* Mg2Ni (space group Fm-3m): CHGNet 0.3.0 (machine-learned potential) volume 19.2 Å³ per atom [measured: Mg2Ni (P6222): volume 17.25 Å³/atom (diffraction)]
* ZnHg4SeTe4 (space group Imm2): PBEsol volume 32.1 Å³ per atom
* Zn4Ru2Y3 (space group C2/m), +3% isotropic strain within the (001) plane: HSEsol volume 19.4 Å³ per atom
* SiF4 (space group C2/c): vdW-DF-cx volume 12.4 Å³ per atom [measured: SiF4 (I-43m): volume 15.83 Å³/atom (diffraction)]
* Ag4Sn (space group C2/m): PET-MAD-S 1.6 (machine-learned potential) (remark: doubtful) volume 18.7 Å³ per atom
* Ni4VMg3 (space group R-3m), -1.6% [11-20] uniaxial strain: r2SCAN volume 13.1 Å³ per atom
* MgHg3S4 (space group R3m), +3% biaxial strain in the (11-20) plane: GAM volume 27.7 Å³ per atom
* ZnSiN2 (space group R3m): PBEsol+D3(BJ) volume 10.3 Å³ per atom
* MoRu2Ni (space group P4/mmm), +1.6% uniaxial strain along [100]: SevenNet-l3i5 (machine-learned potential) volume 13.7 Å³ per atom
* Ag6RbCsTe4 (space group C2/m), +0.8% [001] uniaxial strain: PBEsol volume 35.6 Å³ per atom
* SbGa3P4 (space group P3m1): PBEsol volume 22.3 Å³ per atom
* C9H6FeO8 (space group P-1): r²SCAN+rVV10 volume 11.2 Å³ per atom [measured: volume 11.81 Å³/atom (100 K, diffraction)]
* CS2 (space group Cmce), at 1.5 GPa: rVV10 volume 22.1 Å³ per atom
* A15 Nb3Al (space group Pm-3n), -1.5% uniaxial strain along [001]: PBEsol volume 16.9 Å³ per atom
* SnMnSr (space group P4/nmm), under 1.5 GPa pressure: CHGNet 0.3.0 (machine-learned potential) volume 27.0 Å³ per atom [measured: SnMnSr (P4/nmm) at ambient pressure: volume 27.89 Å³/atom (diffraction)]
* Ca4H6BrCl (space group C2/m), +1.5% [010] uniaxial strain: r2SCAN volume 14.7 Å³ per atom